HSE06 run on La2Mn2O3Se2 in I4/mmm finished: theoretical smallest direct gap = 3.058 eV, largest atomic spin magnetic moment = 4.220 Bohr magnetons; vs expt.: ordered moment = 4.147 μB (for Mn, 6 K, neutron powder diffraction)
PBEsol run on NiAl2 intermetallic in Fm-3m, No. 225 finished: DOS near E_F (about ±0.2 eV) = 0.435 states/eV per atom, average Fermi velocity = 8.886 10⁵ m/s
r2SCAN run on palladium tin fluoride (PdSnF6) in R-3, No. 148, -0.75% (0001) biaxial strain (remark: doubtful: two programs disagree under PBEsol) finished: volume per atom = 14.5 Å³/atom
PBEsol run on magnesium cadmium zinc sulfide (Mg2Cd3ZnS6) in P-4m2, No. 115 (remark: without LO-TO splitting) finished: highest optical phonon frequency at Γ = 391 cm-1